compound  symmetry  case  experiment  theory  remark  result
tetragonal Co3Pt2Pd  No. 123  +1.6% [110] uniaxial strain  -  DFT (PBEsol)  -  average lateral strain -0.559 %
B2 MnZn  -  -  a = 3.07 Å (diffraction)  DFT (PBE)  -  a 3.026 Å; volumetric mass density 7.212 g/cm3; average nearest-neighbor distance 2.620 Å
tetragonal ordered Sc0.5In0.5N  No. 123  -  -  DFT (PBEsol)  -  calculated direct band gap 0.876 eV
Na2RuO3  C2/m  -  -  DFT (PBE)  -  average distance from the Ru site to its 6 nearest neighbors 2.047 Å
tetragonal CdSb  No. 123  -  -  DFT-LDA  doubtful  average electron speed at the Fermi level 10.17 10⁵ m/s
monoclinic Ta5NbN6  No. 8  -  -  RPBE  -  density of states within about 0.4 eV of the Fermi energy 0.113 states/eV per atom
orthorhombic CdBe4SSe4  No. 44  -  -  DFT (PBE)  -  volumetric mass density 4.383 g/cm3; average nearest-neighbor distance 2.232 Å; a 3.738 Å; cell parameter along the b axis 18.75 Å; cell length c 5.367 Å; average distance from the Be site to its 4 nearest neighbors 2.248 Å
HfTa3C4  Pm-3m  -  -  MACE-MPA-0 (machine-learned potential)  -  cell volume per atom 11 Å3/atom